DFT results

Calculations on monoclinic Ni$_{2}$Rh$_{2}$O$_{5}$ (space group No. 12) with r2SCAN+U yield a formation enthalpy of -0.99 eV/atom.
Calculations on orthorhombic CsFeO$_{2}$ (space group No. 64) with r2SCAN+U yield an energy lowering from the trial's own spin structure to the most stable one found, whether collinear or non-collinear of 0.0 meV per magnetic atom, an energy gain of noncollinear order at fixed geometry of 0.0 meV per magnetic atom, a stabilisation energy of non-collinear magnetic order with respect to the lowest-energy collinear order of 0.0 meV per magnetic atom, a noncoplanar stabilization energy relative to the most stable coplanar or collinear spin configuration of 0.0 meV per magnetic atom, a stabilization energy of the lowest collinear or noncollinear state relative to the ferromagnet of 242 meV per magnetic atom and a magnetisation μ₀M with spins free to rotate of 0.00 T.
Calculations on rhombohedral Mn$_{2}$Au$_{2}$O$_{5}$ (space group No. 166) with r2SCAN+U (remark: the magnetic order is undecided) yield a largest atomic magnetic moment of 2.75 μ_B, a magnetization of 0.53 T, an absolute spin polarisation at the Fermi level of 66 % and an energy gain of the FM state over the most stable alternative spin configuration of 1 meV per magnetic atom.
With diffusion Monte Carlo on cohesion (with LDA's fixed nodes), we obtain for cristobalite-type BPO$_{4}$ an E$_{coh}$ (DMC) of 5.96 eV/atom.
Calculations on triclinic HfO(NO$_{3}$)$_{2}$ (space group No. 2) with r2SCAN+rVV10 yield a density ρ of 4.04 g cm⁻³, an E$_{hull}$ (compound itself excluded from the hull) of 31 meV/atom and a cohesive energy of 4.92 eV/atom.
Calculations on BaZnTi2N4 (space group P213, no. 198) with r2SCAN+rVV10 yield a calculated direct gap E$_{g}$^dir of 2.65 eV.
Calculations on Tl2Re3Cl18 (space group P1) with HSE06 hybrid DFT yield a calculated energy gap of 1.11 eV.
With r2SCAN+rVV10, we obtain for MgGa2SiAs4 (space group I-42m) a formation enthalpy of -0.41 eV/atom.
Calculations on orthorhombic LiMnSe$_{2}$ (space group No. 58) with r2SCAN meta-GGA yield a largest atomic magnetic moment of 3.88 μ_B, a magnetization of 0.61 T and an energy gain of the FM state over the most stable alternative spin configuration of 30 meV per magnetic atom.
Calculations on InNbS4 (space group P2/c) (no spin) with r2SCAN+rVV10 yield a calculated energy gap of 0.37 eV.
With r2SCAN+rVV10, we obtain for Mg2HgO3 (space group Pmmn) an average volume per atom of 12.4 Å3/atom.
With r2SCAN+U, we obtain for johannsenite (CaMnSi$_{2}$O$_{6}$) a bulk modulus B of 107 GPa. Experimentally, it has a bulk modulus of 97.3 GPa (single crystal, high-pressure single-crystal X-ray diffraction).
With r2SCAN+rVV10, we obtain for ZnGa2Se4 (space group P21/m) a net spin moment of 0.00 μB per atom.
Calculations on Lu3InC (space group Pm-3m) with r2SCAN meta-GGA yield a net spin moment of 0.00 μB per atom.
Calculations on hexagonal CoAl$_{2}$ (space group No. 189) with the RPA on formation and cohesion (on r2SCAN's orbitals) (remark: from ferromagnetic hcp Co) yield a formation energy in the random phase approximation of -0.36 eV/atom.
Calculations on monoclinic LiAlB$_{4}$C$_{4}$ (space group No. 14) with r2SCAN meta-GGA yield a net spin moment of 0.00 μB per atom.